formula; space group; case; theory; remark; result; measured
NiRhF6; R-3; (10-10) surface, 4.3 Å film; HSE06; -; largest spin moment on one atom 1.857 μB; -
monoclinic Cd3Ga2GeO8; Cm, #8; neutral cadmium vacancy (V_{Cd}) (site 3 of 3), periodic cell with 28 atoms; AM05; -; "net spin moment of the cell 2 μB; largest spin moment on one atom 0.459 μB"; -
tetragonal dizinc titanate; P4322, #95; substitutional cadmium on the zinc site (Cd_{Zn}) (4-fold site), 1 in every 8 substituted; LDA; -; "calculated widest gap near the Fermi level 2.245 eV; calculated gap between filled and empty levels 2.245 eV"; undoped Zn2TiO4 (cubic inverse spinel, Fd-3m): optical gap = 3.56 eV (direct Tauc plot, phase assigned within multiphase powder, diffuse reflectance Tauc plot)
(010) orthorhombic NiYb surface; Pnma, #62; film thickness 5.8 Å; HSE06; -; electron affinity 3.04 eV; -
tetragonal Ba4AgIn; P4/mmm, #123; -; r2SCAN; -; calculated band gap 0.00 eV; -
TaRu; -; (010)-oriented film, approximately 10 Å thick, with Cu on the outermost Ru sites; WC; -; density of states within about 0.2 eV of the Fermi level 0.849 states/eV per atom; -
tetragonal MgPd7Te2; I4/mmm, #139; neutral palladium interstitial (Pd_{i}), vs. pure elements, 30 atoms/cell; TM; doubtful: it includes the strain energy of another functional's geometry; defect formation energy -0.38 eV; -
tetragonal FeMoO4Cl; P4/nmm, #129; free-standing 2D crystal, 2 layers thick; TASK; not the ground state; ionization energy 8.83 eV; -
Ca2VIr3; P63/mmc; Ti substituting for V, 1 in 6; PET-OMat-S (machine-learned potential); -; substitution energy -0.90 eV; -
EuPtGe; P213; (001) surface, 12.9 Å film; HSE06; -; calculated band gap 0.00 eV; bulk EuPtGe (P213): band gap = 0 eV (metallic, no gap)
rhombohedral HfSnS2; R-3m, #166; -; HSE06; -; calculated band gap 0.00 eV; -
monoclinic Ta4WSe10; Cm, #8; free-standing 2D crystal, 1L; r2SCAN+SOC; doubtful: it includes the strain energy of another functional's geometry; energy of formation -0.84 eV/atom; -
(110) tetragonal IrCoGa2 surface; P4/mmm, #123; film thickness 6.3 Å; HSE06; doubtful: it includes the strain energy of another functional's geometry; surface energy 1.42 J/m2; -
(11-20) trigonal ordered In0.5Ga0.5P surface; P3m1, #156; film thickness 4.0 Å; PBEsol; -; surface energy 0.55 J/m2; -
(110) orthorhombic KSrBr3 surface; Cmcm, #63; film thickness 12.6 Å; vdW-DF-C09; doubtful: it includes the strain energy of another functional's geometry; surface energy 0.41 J/m2; -
trigonal Ru2Co3; P3m1, #156; -; HSE06; -; "density of states within about 0.4 eV of the Fermi level 0.398 states/eV per atom; spin polarisation near the Fermi level -8.67 %; largest spin moment on one atom 2.265 μB"; -
(101) tetragonal Y8InSe4 surface; I4/m, #87; film thickness 3.8 Å; HISS; -; density of states within about 0.2 eV of the Fermi level 0.666 states/eV per atom; -
Ba2CuGe3; Fmmm; neutral Ba vacancy (next to 4 Cu and 8 Ge), 24-atom cell, from the pure elements; PET-MAD-S 1.6 (machine-learned potential); -; defect formation energy 3.21 eV; -
YMnGe; -; (001)-oriented film, thickness: approx. 14 Å, indexing: ordered cell, substitution: La for outermost Y; LDA; -; "density of states within about 0.2 eV of the Fermi level 0.678 states/eV per atom; spin polarisation near the Fermi level -55.07 %; largest spin moment on one atom 2.365 μB"; -
KHI2; I4/mcm; -; vdW-DF3-opt1; -; calculated band gap 3.65 eV; -
cubic HfIrCoAl; F-43m, #216; -; PBEsol; -; "density of states within about 0.4 eV of the Fermi level 0.461 states/eV per atom; spin polarisation near the Fermi level 21.39 %; largest spin moment on one atom 0.923 μB"; -
orthorhombic SnGeSi10; Pmm2, #25; substitutional arsenic on the silicon site (As_{Si}) (site 7 of 10), 1 in every 20 substituted; SCAN+rVV10; doubtful: it includes the strain energy of another functional's geometry; substitution energy 0.48 eV; -
tetragonal MgAl2Se4; I-42m, #121; substitutional phosphorus on the selenium site (P_{Se}), 1 in every 20 substituted; r2SCAN; -; "lattice constant a 5.448 Å; lattice constant c 11.92 Å; mean distance from the doped site to its 3 nearest neighbours 2.409 Å; change in volume per atom -0.049 %"; -
(110) tetragonal Pt8Pd surface; I4/mmm, #139; film thickness 11.7 Å; r2SCAN; -; surface energy 2.06 J/m2; -
UCr6P4; P-6m2; neutral Cr-on-P antisite (9-fold site), 33-atom cell; PBEsol; -; density of states within about 0.4 eV of the Fermi level 1.130 states/eV per atom; -
(100) orthorhombic Ta2NbWRu2 surface; Cmmm, #65; film thickness 4.4 Å; HISS; -; calculated band gap 0.00 eV; -
ZrTiAu6; C2/m; Hf substituting for Zr, 1 in 4; PBEsol; -; substitution energy 0.11 eV; -
In3Al3N2As4; P3m1; neutral In vacancy (next to 3 N), 36-atom cell; r2SCAN; doubtful: the result may have an error that comes from the set-up or the analysis; mean outward shift of the defect site's first shell of neighbours 0.523 Å; -
triclinic Ba2Ag2HfS5; P-1, #2; -; PET-OMat-S+D3(BJ) (machine-learned potential); -; volume 23.3 Å³/atom; -
trigonal Sn5Ge7; P3, #143; substitutional arsenic on the germanium site (As_{Ge}) (next to 1 Ge and 3 Sn), 1 in every 21 substituted; PBEsol; -; density of states within about 0.4 eV of the Fermi level 0.204 states/eV per atom; -
(100) tetragonal Rb2TiCl4Br2 surface; I4/mmm, #139; film thickness 10.7 Å; r2SCAN; -; surface energy 0.11 J/m2; -
orthorhombic Sr2Rh4InAs3; C222, #21; substitutional gold on the rhodium site (Au_{Rh}) (site 2 of 3), 1 in every 12 substituted; SOGGA; -; density of states within about 0.4 eV of the Fermi level 0.628 states/eV per atom; -